r2SCAN+U+rVV10 gives WICl<sub>2</sub> (C2) a calculated density of 5.84 g/cm³. r2SCAN+U gives Cs2FeScO4 (Pc) a calculated density of 4.45 g/cm³ and a formation energy with respect to competing phases of 21 meV atom⁻¹. r2SCAN+U predicts that FeAs<sub>2</sub>O<sub>6</sub> (P-31m) has an E<sub>form</sub> of -1.50 eV atom⁻¹. r²SCAN gives Sr2Ca5Ir3N8 (P4mm) a largest local moment of 0.26 Bohr magnetons, a μ_0M_s of 0.05 T, an absolute spin polarisation at the Fermi level of 35 % and an energy of the lowest non-ferromagnetic order relative to the ferromagnetic state of -34 meV per magnetic atom. r²SCAN predicts that BaAuSi (P63/mmc) has an E<sub>form</sub> of -0.66 eV atom⁻¹. r²SCAN gives ZnWO4 (P2/c) a V/N of 10.9 Å3/atom. In the lab, it shows a volume of 11.03 Å³/atom (diffraction). the free ion's multiplets gives PtEu<sub>2</sub>BaO<sub>5</sub> (P4/mbm) a theoretical free-ion effective moment per f ion at 300 K of 3.1 Bohr magnetons. r²SCAN gives Cr3O8 (P21/c) a largest local moment of 1.57 Bohr magnetons, a μ_0M_s of 0.00 T and an energy of the lowest non-ferromagnetic order relative to the ferromagnetic state of -9 meV per magnetic atom. r²SCAN predicts that La2MgZrO6 (C2/m) has a calculated density of 6.14 g/cm³, a formation energy with respect to competing phases of 19 meV atom⁻¹ and an atomization energy per atom of 6.82 eV atom⁻¹. r2SCAN+D4 gives Au<sub>3</sub>I<sub>5</sub> (I4/m) an E<sub>form</sub> of 0.02 eV atom⁻¹. r2SCAN+rVV10 gives BaGe2Te2 (P-3m1) a V/N of 35.8 Å3/atom. r2SCAN+rVV10 gives NiCN2 (R-3m) a net spin moment of 0.00 μB per atom. r2SCAN+rVV10 predicts that LuCl3 (P63/mmc) has an E<sub>form</sub> of -2.50 eV atom⁻¹. In experiments on LuCl3 (C2/m), the formation enthalpy is -227.8 kcal/mol, or -2.47 eV/atom (298 K, solution calorimetry). r2SCAN+rVV10 predicts that CrVS3 (R3c) has a net spin moment of 1.00 μB per atom. GGA-PBE predicts that Tl<sub>4</sub>PtCs<sub>4</sub> (P-43m) has a calculated density of 5.12 g/cm³, a formation energy with respect to competing phases of 79 meV atom⁻¹, an atomization energy per atom of 1.87 eV atom⁻¹ and an electronic DOS g(E<sub>F</sub>) of 0.31 per eV per atom. GGA-PBEsol gives Zr<sub>3</sub>P (Pnma) an E<sub>form</sub> of -0.92 eV atom⁻¹.